Simulation summary

Compound  Space group  Case  Functional  Remark  Result  expt.
YPd2Sb2(1 0 0) slab  P4/nmm  6.7 Å film  PBE  -  mean distance to the nearest neighbour 2.715 Å; distance between the film's outermost nuclei 5.550 Å; shortest distance between two atoms 2.566 Å  -
ordered Hf0.25Zr0.75AlN2  P-3m1  -  PBE  -  density of states within about 0.4 eV of the Fermi level 0.240 states/eV per atom; energy of mixing from ZrAlN2 and HfAlN2 in the P-3m1 structure -1.426 meV/atom  -
CoAl (cobalt aluminide)  P63/mmc  (10-10)-oriented surface, 9.3 Å film  PBEsol  doubtful: the cells may differ in a second way, such as a distortion that only some of them made, so their differences needn't come from the stated change  work function 4.25 eV  -
AlBN2  P3m1  neutral N vacancy (next to 1 Al and 3 B), 36-atom cell  PBEsol  -  mean outward shift of the defect site's first shell of neighbours 0.125 Å; largest shift of a host atom 0.574 Å  -
fergusonite LaNbO4  C2/c  (010) surface, 17.1 Å film  PBE  doubtful: it includes the strain energy of another functional's geometry  surface energy 0.88 J/m²  -
Ta2CS  -  (11-20)-oriented slab, about 8 Å thick (on the ordered crystal's own axes), with N for the outermost C  PBEsol  -  mean distance to the nearest neighbour 2.217 Å; height between the outermost atoms 6.627 Å; distance from a replaced site to the nearest atom of the rest of the film 2.037 Å  -
ordered Na0.75Li0.25Cl  P-43m  -  PET-OMat-S (machine-learned potential)  -  volume 27.8 Å³ per atom  -
zinc-blende ZnSe  F-43m  -  Stillinger-Weber (force field)  -  volume 22.8 Å³ per atom  volume 22.55 Å³/atom (diffraction)
beta-cristobalite silicon dioxide(1 1 0) slab  I-42d  8.8 Å film  HSEsol  -  electron affinity 4.06 eV  SiO2 (phase not stated): electron affinity 0.9 eV
Sc2SeTe2  -  Sc-site Ge (3-fold site) in a sheet, 12.5% Ge  r2SCAN+rVV10  doubtful  work function 5.99 eV  -
ordered RbCd4As2.5P0.5  Pm  -  SevenNet-l3i5 (machine-learned potential)  -  volume 28.2 Å³ per atom  -
NbW3  P4/mmm  -  PBEsol  -  density 16.66 g/cm³; mean distance to the nearest neighbour 2.753 Å; mean distance from Nb to its 8 nearest neighbours 2.753 Å; mean distance from W to its 8 nearest neighbours 2.753 Å  -
Ru3Sb  Pm-3m  -  PBEsol  -  density of states within about 0.2 eV of the Fermi level 1.682 states/eV per atom  -
ZrTiSi2  Pmn21  -  PET-OMAD-S (machine-learned potential)  -  shear modulus (Hill average) 93.02 GPa; Young's modulus (Hill average) 228.9 GPa  -
antifluorite magnesium germanide(1 1 1) slab  Fm-3m  3.7 Å film  PBE  -  mean distance to the nearest neighbour 2.737 Å; distance between the film's outermost nuclei 1.575 Å; shortest distance between two atoms 2.737 Å  -
NbMoS2Se2  P-6m2  S-site P, 1 in 8  PET-OMat-S (machine-learned potential)  doubtful: it includes the strain energy of another functional's geometry  substitution energy 1.82 eV  -
Mg2AsCl(11-20) slab  R3m  8.7 Å film  HSE06  -  electron affinity 4.09 eV  -
Fe2Ni  P-3m1  (10-10) surface, 10.5 Å film  PBEsol  -  theoretical band gap 0.00 eV  -
Sn3Se2Te(11-20) slab  P-3m1  8.7 Å film  PBE  -  theoretical smallest direct gap 0.820 eV  -
Hf2TeSO10  Pmc21  -  RPBE  -  mean electron effective mass 1.10 electron masses  -
In2Al5(1 0 0) slab  C2/m  8.9 Å film  PBE  -  theoretical band gap 0.00 eV  -
MgO (magnesia)  -  (110)-oriented slab, about 10 Å thick, with Zn for the outermost Mg  PBEsol  -  electron affinity 4.54 eV  -
zinc-blende copper iodide(1 1 0) slab  -  6.3 Å film  PBEsol  -  theoretical smallest direct gap 1.418 eV  bulk CuI (F-43m): band gap 3.0 eV
MnPS3  C2/m  Cd substituting for Mn, 1 in 6  LDA  -  net spin moment of the cell 5 μB; largest spin moment on one atom 4.310 μB  -
ordered Hf0.25Zr0.5Ti0.25O2  Pm  neutral H at an interstitial site, 24-atom cell, from the pure elements  r2SCAN  doubtful: it includes the strain energy of another functional's geometry  formation energy 2.69 eV  -
ZnGeCl6  C2  -  rev-vdW-DF2  -  formation energy -1.02 eV per atom  -
CdZnW2O8  P2  neutral W vacancy (6-fold site), 24-atom cell, from the pure elements  PBEsol  -  formation energy 17.10 eV  -
ordered Hf0.5Zr0.5Se2  P-3m1  neutral Zr-site vacancy, 24-atom cell  PBE+D3(BJ)  doubtful  net spin moment of the cell 1.985 μB; largest spin moment on one atom 0.143 μB  -
ordered In0.5Ga0.5Sb0.875As0.125  Pm  -  PET-MAD-S 1.6 (machine-learned potential)  -  longitudinal speed of sound in a polycrystal 3.762 km/s; transverse speed of sound in a polycrystal 2.097 km/s; elastic Debye temperature 220.9 K  -
LiInBr2I2  P2/m  -  PBE+D3(BJ)  -  volume 30.8 Å³ per atom  -
ZrSnSe4  P2/m  isolated sheet, 2 layers  r2SCAN  -  density of states within about 0.2 eV of the Fermi level 0.167 states/eV per atom  -
TiGeSi(1 1 0) slab  F222  4.3 Å film  PBE  -  mean distance to the nearest neighbour 2.522 Å; distance between the film's outermost nuclei 3.291 Å; shortest distance between two atoms 2.512 Å  -